Simulation summary

- B2 RuAl (Pm3̄m), -3% [111] uniaxial strain: vdW-DF-cx computed energy band gap 0.00 eV; vs experiment: unstrained RuAl (Pm-3m): band gap = 0 eV (metallic, no gap)
- TiN (P6̄2m): r2SCAN cell volume per atom 10.5 Å³/atom; vs experiment: TiN (Fm-3m): volume = 9.51 Å³/atom (diffraction)
- ordered CsBa₀.₂₅Sr₀.₇₅Bi (I4̄2m), (001) biaxial strain, ε∥ = +1.6%, ε⊥ = 0: PBEsol computed energy band gap 0.62 eV
- GaBP₂ (P3m1), uniaxial strain ∥ [11̄00]: +2%, transverse dimensions constant: r2SCAN strain energy per atom 4.176 meV/atom, uniaxial stress (+ tensile, − compressive) 4.250 GPa
- ordered Mg₀.₅Zn₀.₅S₀.₂₅Se₀.₇₅ (Pmm2): PBEsol+D3(BJ) cell volume per atom 23.3 Å³/atom
- ZrSn₃S₃Se₅ (P3m1), cell parameters taken from TiSn₃S₃Se₅: r2SCAN-L computed energy band gap 0.65 eV
- Pt₃O₈ (R3̄): r2SCAN calculated density 10.14 g/cc, average nearest-neighbor distance 1.943 Å, unit cell dimension a 7.040 Å, c lattice constant 8.160 Å, avg. NN distance at the Pt site (6 neighbors) 1.969 Å
- Ba₃CdN₂O (P4/mmm): PBEsol single-crystal elastic constant C33 158.2 GPa, single-crystal elastic constant C44 23.88 GPa, polycrystalline Poisson's ratio ν (Hill average) 0.284, longitudinal wave velocity of the polycrystalline aggregate 4.144 km s⁻¹, transverse elastic wave velocity in the polycrystal 2.275 km s⁻¹, elastic Debye temperature θD 267.8 K
- Rh₃Pt₆Zn₂Cd (C2/m): r2SCAN formation energy per atom -0.29 eV/atom
- YIrCoSi₂ (I4̄m2): LAK cell volume per atom 15.8 Å³/atom
- TiCu₂Ga (P4/mmm): SevenNet-l3i5 (machine-learned potential) bulk elastic modulus 127 GPa
- ordered Cd₀.₇₅Zn₀.₂₅S (P4̄3m), under an applied pressure of 1.5 GPa: PET-OMat-S (machine-learned potential) cell volume per atom 23.9 Å³/atom
- LaNi₃Cu₂ (P6/mmm), (0001) biaxial strain, ε = -1.2%: r2SCAN (remark: without LO-TO splitting) highest optical phonon frequency at Γ 291 cm⁻¹
- S (C2221), +1.5% biaxial strain in the (001) plane, other dimensions held: HSE06+D3 computed min. direct gap 2.988 eV, strain energy per atom 0.189 meV/atom, average of the two in-plane principal stresses (tension taken as positive) 0.188 GPa
- Mg₃Zn₃S₄Te₂ (P3m1): WC (remark: doubtful: it includes the strain energy of another functional's geometry) formation energy per atom -0.83 eV/atom
- BaPb₃O₄ (I4mm): r2SCAN (remark: doubtful: it relaxed to a cell whose proportions differ from the given one's by over 8%) cell volume per atom 21.4 Å³/atom
- BeCd₂Hg₂Te₅ (P1): PET-OMat-S (machine-learned potential) bulk elastic modulus 37 GPa
- AgCuGa₂S₂Te₂ (C2): HISS hole conductivity effective mass (directional harmonic mean) 0.311 m₀, arithmetic mean of the Voigt and Reuss shear moduli 25.33 GPa, E_Hill 66.36 GPa, maximum zone-centre phonon frequency ω_max of the modelled cell 337.7 cm⁻¹, polycrystalline Poisson's ratio ν (Hill average) 0.310, longitudinal wave velocity of the polycrystalline aggregate 4.125 km s⁻¹
- Si₄As₇N (R3): vdW-DF-cx (remark: doubtful: it includes the strain energy of another functional's geometry) formation energy per atom 0.07 eV/atom
- ordered PtAs₀.₅P₁.₅ (P2₁): PET-OMAD-S (machine-learned potential) arithmetic mean of the Voigt and Reuss shear moduli 95.07 GPa, E_Hill 239.3 GPa, maximum zone-centre phonon frequency ω_max of the modelled cell 458.1 cm⁻¹, polycrystalline Poisson's ratio ν (Hill average) 0.259, longitudinal wave velocity of the polycrystalline aggregate 5.500 km s⁻¹, transverse elastic wave velocity in the polycrystal 3.139 km s⁻¹
- AlO (Immm): LDA cell volume per atom 12.1 Å³/atom
- ScTaAl₄ (F4̄3m): HSE06 average DOS within approximately ±0.2 eV of the Fermi level 0.157 states/eV per atom, arithmetic mean of the Voigt and Reuss shear moduli 102.9 GPa, E_Hill 242.6 GPa, single-crystal elastic constant C11 274.5 GPa, single-crystal elastic constant C12 51.71 GPa, single-crystal elastic constant C44 97.56 GPa
- MgZn₂Te₃ (P3̄m1): r2SCAN+D3(BJ) average DOS within approximately ±0.2 eV of the Fermi level 0.341 states/eV per atom
- RuNi₂Cu (P6̄m2), -2.25% [11̄00] uniaxial strain: PBEsol room-temperature resistivity 9.0 μΩ·cm